Computed values

formula & space group & case & theory & remark & result & observed \\
\hline
Zr3C2 & R-3c & (0001) surface, 8.0 Å film & PBEsol & - & density of states within about 0.4 eV of the Fermi level 0.870 states/eV per atom & - \\
Ca2CuO2Br2 & - & neutral Ca vacancy in a sheet, 28-atom cell & PBEsol & doubtful & density of states within about 0.4 eV of the Fermi level 0.294 states/eV per atom & - \\
ordered PdGe$_{0.5}$Si$_{0.5}$ & Pmn2$_{1}$, #31 & - & rSCAN & - & density of states within about 0.4 eV of the Fermi level 0.256 states/eV per atom & - \\
Pt3PdSi4 & Pm & - & optB88-vdW & - & density of states within about 0.4 eV of the Fermi level 0.258 states/eV per atom & - \\
Ni & Im-3m & - & PBEsol & - & density of states within about 0.4 eV of the Fermi level 1.985 states/eV per atom; spin polarisation near the Fermi level -49.08 %; elastic constant C11 169.3 GPa; elastic constant C12 245.1 GPa; elastic constant C44 173.4 GPa; largest spin moment on one atom 0.526 μB & Ni (Fm-3m): ordered moment 0.6 μB (for Ni, reduced to saturation at 0 K) \\
CGe$_{3}$Si$_{4}$ & R3m, #160 & $\mathrm{In_{Si}}$ (next to 4 Ge), 6.25% In substitution & GFN1-xTB (tight binding) & - & density of states within about 0.4 eV of the Fermi level 0.208 states/eV per atom & - \\
Ni$_{2}$Th & Fd$\bar{3}$m, #227 & neutral $\mathrm{B_{i}}$, 24-atom simulation cell & LDA & - & density of states within about 0.4 eV of the Fermi level 0.941 states/eV per atom & - \\
Sn2S3Te & P3m1 & - & r2SCAN+D3(BJ) & doubtful & density of states within about 0.4 eV of the Fermi level 0.194 states/eV per atom & - \\
HfN$_{3}$TiZr & P3m1, #156 & $\mathrm{F_{N}}$ (next to 3 Ti and 3 Zr), substituted fraction x = 1/12 & LAK & - & density of states within about 0.4 eV of the Fermi level 0.365 states/eV per atom & - \\
Hf3NbO8 & Pmm2 & neutral O vacancy (site 4 of 6), 24-atom cell & PBE & doubtful & density of states within about 0.4 eV of the Fermi level 0.209 states/eV per atom & - \\
AuCu$_{5}$Sn$_{2}$ & Amm2, #38 & neutral $\mathrm{V_{Au}}$, 32-atom simulation cell & PBE & - & density of states within about 0.4 eV of the Fermi level 0.304 states/eV per atom & - \\
YRu2Si2 & I4/mmm & La substituting for Y, 1 in 5 & r²SCAN & - & density of states within about 0.4 eV of the Fermi level 0.460 states/eV per atom & - \\
ScCrC2 & P63/mmc & - & PBEsol & - & density of states within about 0.4 eV of the Fermi level 0.468 states/eV per atom & - \\
ordered Ta$_{0.5}$Nb$_{0.5}$N & P$\bar{3}$m1, #164 & neutral $\mathrm{V_{N}}$ (next to 3 Nb and 3 Ta), 32-atom simulation cell & PBEsol & - & density of states within about 0.4 eV of the Fermi level 0.310 states/eV per atom & - \\
LiPdGaCl6 & P-31c & Si substituting for Ga, 1 in 4 & PBEsol & - & density of states within about 0.4 eV of the Fermi level 0.479 states/eV per atom & - \\
NbScSi$_{2}$ & Pmc2$_{1}$, #26 & neutral $\mathrm{V_{Si}}$ (next to 3 Nb, 4 Sc and 2 Si), 32-atom simulation cell & PBE & - & density of states within about 0.4 eV of the Fermi level 0.475 states/eV per atom & - \\
Au3AgIn & P3m1 & Sn substituting for In, 1 in 6 & PBE & - & density of states within about 0.4 eV of the Fermi level 0.370 states/eV per atom & - \\
Cl$_{3}$Zr & P6$_{3}$/mcm, #193 & - & LDA & doubtful & density of states within about 0.4 eV of the Fermi level 0.293 states/eV per atom & - \\
CoGa$_{5}$Y & P4/mmm, #123 & $\mathrm{Zr_{Y}}$, substituted fraction x = 1/4 & PBEsol & - & density of states within about 0.4 eV of the Fermi level 0.345 states/eV per atom & - \\
ZnNi3O4 & Pm-3m & - & PBE & not the ground state & density of states within about 0.4 eV of the Fermi level 0.554 states/eV per atom; spin polarisation near the Fermi level -18.49 %; largest spin moment on one atom 1.300 μB & - \\
MgTlY & P$\bar{6}$2m, #189 & $\mathrm{Al_{Mg}}$, 16.7% Al substitution & PBE & - & density of states within about 0.4 eV of the Fermi level 0.420 states/eV per atom & - \\
As$_{3}$I$_{3}$P$_{3}$Sb & - & freestanding sheet & PBE & - & density of states within about 0.4 eV of the Fermi level 0.239 states/eV per atom & - \\
CaMn2Sb2 & P-3m1 & neutral Ca-on-Sb antisite, under -2.4% of biaxial strain in the (0001) plane (on the ordered crystal's own axes), 30-atom cell & PBEsol & doubtful & density of states within about 0.4 eV of the Fermi level 0.584 states/eV per atom; spin polarisation near the Fermi level 5.53 % & - \\
Ag$_{5}$CuSn$_{2}$ & Pm, #6 & $\mathrm{Au_{Ag}}$ (site 2 of 5), with 20% gold and +0.8% equibiaxial strain parallel to (001) in the ordered crystal's frame & optB86b-vdW & - & density of states within about 0.4 eV of the Fermi level 0.279 states/eV per atom & - \\
TaCo2 & Fd-3m & - & PBEsol & - & density of states within about 0.4 eV of the Fermi level 1.390 states/eV per atom; spin polarisation near the Fermi level -10.43 %; largest spin moment on one atom 0.302 μB & - \\
RhTi$_{2}$ & I4/mcm, #140 & $\mathrm{Ag_{Rh}}$, 12.5% Ag substitution & r²SCAN & - & density of states within about 0.4 eV of the Fermi level 1.422 states/eV per atom & - \\
AgCuRu$_{2}$ & P2/m, #10 & - & AM05 & - & density of states within about 0.4 eV of the Fermi level 1.155 states/eV per atom; energy of mixing from RuCu and RuAg in the R-3m structure 29.25 meV/atom & - \\
HfSe$_{4}$Ta & P$\bar{6}$m2, #187 & - & r2SCAN+rVV10 & - & density of states within about 0.4 eV of the Fermi level 0.397 states/eV per atom & - \\
CuTi2S4 & I41/amd & In substituting for Cu, 1 in 4 & GFN1-xTB (tight binding) & - & density of states within about 0.4 eV of the Fermi level 1.140 states/eV per atom & - \\
K2RuMoO6 & P4/mmm & - & r²SCAN & doubtful & density of states within about 0.4 eV of the Fermi level 0.296 states/eV per atom & - \\
CrMo$_{2}$N$_{3}$ & P$\bar{6}$m2, #187 & - & LDA & - & density of states within about 0.4 eV of the Fermi level 0.630 states/eV per atom & - \\
S$_{2}$SeSn$_{2}$Te & P3m1, #156 & - & PBE+D3(BJ) & - & density of states within about 0.4 eV of the Fermi level 0.259 states/eV per atom & - \\